Calculated properties

## B1 KF
PBEsol results
calculated smallest direct gap: 6.127 eV
measured: band gap = 10.7 eV (rocksalt)

## rock-salt CaO, under 16 GPa
PBE0@PBE results
calculated smallest direct gap: 6.662 eV
measured: CaO (Fm-3m) at ambient pressure: smallest direct gap = 7.08 eV (assigned to Γ though others put the least direct gap at X, at an unstated temperature)

## trigonal ordered Sn0.25Si0.75 [P3m1], -1% (0001) biaxial strain
LAK results
calculated smallest direct gap: 0.724 eV

## HfNiGe [F-43m], on the lattice of HfNiSn
r²SCAN results
calculated smallest direct gap: 1.546 eV

## wurtzite SiC, +1% (0001) biaxial strain
PBE0@PBE results
calculated smallest direct gap: 5.591 eV
measured: unstrained SiC (3C, F-43m): smallest direct gap = 6.0 eV (298 K)

## wurtzite CdSe [P63mc]
AM05 results
calculated smallest direct gap: 0.612 eV
measured: band gap = 1.74 eV (hexagonal)

## wurtzite ZnO [P63mc], +1.2% biaxial strain in the (0001) plane
HSE06+D3(BJ) results
calculated smallest direct gap: 2.515 eV
measured: unstrained ZnO (wurtzite, P63mc): band gap = 3.37 eV

## rock-salt MgS [Fm-3m]
GW (G0W0@PBE) results
calculated smallest direct gap: 5.244 eV

## hawleyite (CdS), -3.6% (001) biaxial strain
HSE06@PBE results
calculated smallest direct gap: 1.965 eV
measured: unstrained CdS (cubic, F-43m): band gap = 2.5 eV (direct)

## antifluorite Rb2Se [Fm-3m]
PBEsol0 results
calculated smallest direct gap: 3.571 eV

## cuprite Cu2O
HSE03 results
calculated smallest direct gap: 1.829 eV
measured: band gap = 2.1 eV (cuprite)

## cubic Mg2Si [Fm-3m], ε = +3% along [111], all other strain components zero
HSEsol results
calculated smallest direct gap: 2.202 eV
measured: unstrained Mg2Si (antifluorite, Fm-3m): smallest direct gap = 2.27 eV (E0 transition at k = 0, tentative assignment, electroreflectance)